DFT results

DFT-r2SCAN run on GdHg3Tl2 (P6322) finished: heat of formation = -0.14 eV per atom
DFT-PBE run on Ti2Nb7V (P4mm) finished: bulk modulus B = 152 GPa
DFT-HSE06 run on orthorhombic Bi₂PtCs₂ (Cmcm) finished: calculated min. direct gap = 0.95 eV
DFT (LDA) run on hexagonal hafnium(IV) oxide (P6̄2m), compare: structure finished: LDA equilibrium volume = 9.43 A^3/atom, E_f (LDA) = -3.774 eV per atom [measured: HfO2 (P21/c): volume = 11.53 Å³/atom (diffraction), formation enthalpy = -1145 kJ/mol (298 K, Barin thermochemical tables)]
DFT-r2SCAN run on FeGeAs2 (I-42d) finished: largest local moment = 3.04 μB, saturation magnetisation μ_0M_s = 0.00 T, Fermi-level spin polarization magnitude = 0.0 %, magnetic energy difference ΔE = E_other − E_FM (lowest-energy other order) = -208 meV per magnetic atom
DFT-PBE run on Gd2MoO6 (P-1) finished: magnetic moment = 0.00 μ_B/atom
DFT-r2SCAN run on Li2AgBiO4 (C2/c) finished: heat of formation = -1.18 eV per atom
DFT-PBE run on tetragonal VTiLa₃N₆ (I4mm), NM calculation finished: elastic shear modulus = 68 GPa, Young's modulus = 177 GPa
DFT-r2SCAN run on monoclinic europium(II) metaborate (C2/c) (remark: the magnetic order is undecided) finished: magnetic moment = 1.00 μ_B/atom
DFT-PBE run on trigonal GaCaLiF₆ (P3̄1c) finished: calculated min. direct gap = 6.48 eV
r2SCAN+rVV10 run on monoclinic HgLi₂K₄S₄ (C2/m) finished: heat of formation = -1.22 eV per atom
DFT-HSE06 run on tetragonal potassium metaaluminate (I4̄2d) finished: magnetic moment = 0.00 μ_B/atom
rev-vdW-DF2 run on hexagonal SnLiP (P6₃mc) finished: crystallographic density D_x = 3.96 g cm⁻³, decomposition energy ΔE_d (compound minus competing phases) = 54 meV per atom
DFT-PBE run on monoclinic BiPrBa₂O₆ (P2₁/c) finished: atomic volume = 17.3 A^3/atom
DFT-PBE run on hexagonal HgSrO₂ (P6₃/mmc) finished: heat of formation = -1.71 eV per atom
r2SCAN+rVV10 run on CrVO4-type vanadium(III) orthophosphate finished: largest local moment = 1.50 μB, saturation magnetisation μ_0M_s = 0.00 T, magnetic energy difference ΔE = E_other − E_FM (lowest-energy other order) = -36 meV per magnetic atom [measured: ordered moment = 0.8 μB (for V, at 2 K, by neutron diffraction, on a powder)]
DFT-r2SCAN run on BiCl3 (P63/m) finished: magnetic moment = 0.00 μ_B/atom
GW (G0W0@HSE06) run on orthorhombic PdK₂BrF₃ (Pmc2₁) finished: calculated E_gap = 4.78 eV
r2SCAN+U+rVV10 run on Mg2Mn2AsBr5 (P-3m1) finished: magnetic moment = 0.00 μ_B/atom
DFT-r2SCAN run on hexagonal TcNa₃K₃As₃O (P6₃mc) finished: crystallographic density D_x = 2.99 g cm⁻³, atomization energy per atom = 2.79 eV per atom
r2SCANh run on orthorhombic disilver sulfide (Cmcm) finished: heat of formation = -0.16 eV per atom [measured: Ag2S (β, acanthite, P21/c): formation enthalpy = -0.11 eV/atom]
r2SCAN+rVV10 run on Ca2ZrI6 (P2/m) finished: crystallographic density D_x = 4.55 g cm⁻³, atomization energy per atom = 3.62 eV per atom
DFT-r2SCAN run on CaMgCo2H6 (P4/mmm) finished: crystallographic density D_x = 3.91 g cm⁻³, decomposition energy ΔE_d (compound minus competing phases) = 39 meV per atom, atomization energy per atom = 3.08 eV per atom
DFT-HSE06 run on trigonal VLi₂O₂ (P3̄m1) finished: largest local moment = 2.22 μB, saturation magnetisation μ_0M_s = 0.00 T, magnetic energy difference ΔE = E_other − E_FM (lowest-energy other order) = -174 meV per magnetic atom
DFT-r2SCAN run on triclinic NiCu₃O₄ (P1̄) finished: heat of formation = -0.81 eV per atom
r2SCAN+U run on monoclinic V₄CrO₅ (C2/m) finished: atomic volume = 10.7 A^3/atom
r2SCAN+U run on triclinic Mn₂NiLiF₇ (P1̄) finished: atomic volume = 11.8 A^3/atom
DFT-r2SCAN run on trigonal BiSn₂Pd (P3̄m1) finished: elastic shear modulus = 17 GPa, Young's modulus = 47 GPa
r2SCAN+rVV10 run on orthorhombic Li₂(OH)₂·H₂O (Ama2) finished: atomic volume = 7.1 A^3/atom
DFT-PBEsol run on monoclinic Mo₃U₂Si₄ (P2₁/c) finished: crystallographic density D_x = 9.97 g cm⁻³, density of states at the Fermi level = 1.38 per eV per atom
PET-MAD, in a cluster expansion on structures that the potential relaxed and DFT didn't run on cubic GaZnSc₂ (Fm3̄m), pair: Ga Zn finished: order–disorder transition temperature from an MLIP-based cluster expansion = 200 K, complete disordering temperature (MLIP-based cluster expansion) = 220 K, cluster-expansion antisite content at 1000 K based on a machine-learning force field = 50 %, energy of ordering from the cluster expansion of a machine-learned force field = 10 meV per atom
DFT-r2SCAN run on BaV2ReO8 (P-3m1) finished: atomic volume = 15.9 A^3/atom